Calculated properties

Task: estimate the r2SCAN result for LiPd3H4 in Pbam.
Answer: volume 9.2 Å^3/atom

Q: What does r2SCAN+rVV10 give for Ti3Ru3As2P in P-6?
A: The volume is 14.4 Å^3/atom.

Task: estimate the r2SCAN+U result for monoclinic NaNpO₄ in C2/m, monoclinic.
Answer: volume 14.4 Å^3/atom

Task: estimate the HSE06 result for orthorhombic TlPbZrTaO₆ in Pmn2₁, orthorhombic.
Answer: volume 13.9 Å^3/atom

Task: estimate the r2SCAN result for monoclinic CaZn₂Ge₂ in C2/m, monoclinic.
Answer: volume 19.1 Å^3/atom
As measured, CaZn2Ge2 (I4/mmm) has a volume of 19.23 Å³/atom (diffraction).

Q: What does r2SCAN give for triclinic SrGe₂O₅ in P-1, triclinic?
A: The volume is 12.0 Å^3/atom.

Task: estimate the r2SCAN result for cubic ordered Ga₀.₂₅Al₀.₇₅ in Pm-3m, cubic.
Answer: volume 16.1 Å^3/atom

Task: estimate the HSE06 result for monoclinic Tl₂LuSc₅Te₁₀ in Pm, monoclinic.
Answer: volume 32.7 Å^3/atom

Task: estimate the r2SCAN result for monoclinic HgGe₅Si₂SbAs in C2, monoclinic.
Answer: volume 26.7 Å^3/atom

Q: What does r2SCAN give for monoclinic Sc₅ZrN₄ in C2/m, monoclinic?
A: The volume is 14.1 Å^3/atom.

Task: estimate the HSE06 result for Ca2TiGeO6 in R3.
Answer: volume 11.8 Å^3/atom

Q: What does r2SCAN give for Ca2ReO4(AsO4) in C2?
A: The volume is 12.4 Å^3/atom.

Task: estimate the HSE06 result for orthorhombic Ag₂PdPtS₄ in Pbam, orthorhombic.
Answer: volume 19.5 Å^3/atom

Q: What does r2SCAN give for Co3Mn3Ge2Te4 in P-6m2?
A: The volume is 20.9 Å^3/atom.

Task: estimate the r2SCAN+rVV10 result for orthorhombic GeS₂ in Cmc2₁, orthorhombic.
Answer: volume 23.2 Å^3/atom
When GeS2 (I-42d) is measured, the volume is 22.88 Å³/atom (diffraction).

Task: estimate the r2SCAN+rVV10 result for SrPbSe2 in R-3m.
Answer: volume 29.9 Å^3/atom

Q: What does r2SCAN+U give for monoclinic Cu₂PdO₃ in C2/c, monoclinic?
A: The volume is 11.3 Å^3/atom.

Q: What does r2SCAN give for triclinic Ba₃Al₆Si₂O₁₆ in P1, triclinic?
A: The volume is 15.1 Å^3/atom.

Q: What does r2SCAN+rVV10 give for orthorhombic Hf₅AuBi₂ in Cmcm, orthorhombic?
A: The volume is 21.9 Å^3/atom.

Task: estimate the r2SCAN+rVV10 result for Tl2GeCl6 in Fm-3m.
Answer: volume 25.1 Å^3/atom

Task: estimate the r2SCAN result for orthorhombic CsMgH₃ in Pnma, orthorhombic.
Answer: volume 23.0 Å^3/atom

Q: What does r2SCAN give for orthorhombic CoRhSe₃ in Pna2₁, orthorhombic?
A: The volume is 17.2 Å^3/atom.

Q: What does r2SCAN give for W2ReTc in P42/mmc?
A: The volume is 15.4 Å^3/atom.

Q: What does r2SCAN+rVV10 give for orthorhombic (SF₃)(BF₄) in Cmc2₁, orthorhombic?
A: The volume is 14.7 Å^3/atom.
Experiment gives (SF3)(BF4) (Pnma) a volume of 13.77 Å³/atom (diffraction).

Task: estimate the r2SCAN+U result for Mg3MnO4 in R-3m.
Answer: volume 9.7 Å^3/atom

Task: estimate the r2SCAN result for monoclinic CsTl₃Sn₄S₆ in P2₁, monoclinic.
Answer: volume 30.9 Å^3/atom

Task: estimate the r2SCAN result for L12 Ni₃Ge in Pm-3m, cubic.
Answer: volume 11.0 Å^3/atom

Task: estimate the r2SCAN+rVV10 result for trigonal ordered HgSe₀.₂S₀.₈ in P3m1, trigonal.
Answer: volume 26.3 Å^3/atom

Q: What does r2SCAN+rVV10 give for trigonal Li₂CaSi₄S₄ in P-3m1, trigonal?
A: The volume is 20.3 Å^3/atom.

Q: What does r2SCAN+rVV10 give for monoclinic ordered Hg₀.₅Cd₀.₅P₂ in Pc, monoclinic?
A: The volume is 22.9 Å^3/atom.

Q: What does r2SCAN+rVV10 give for orthorhombic Ac₂CuSbSe₅ in Pnma, orthorhombic?
A: The volume is 26.1 Å^3/atom.

Task: estimate the r2SCAN result for cubic TlBiSe₂ in Fd-3m, cubic.
Answer: volume 29.9 Å^3/atom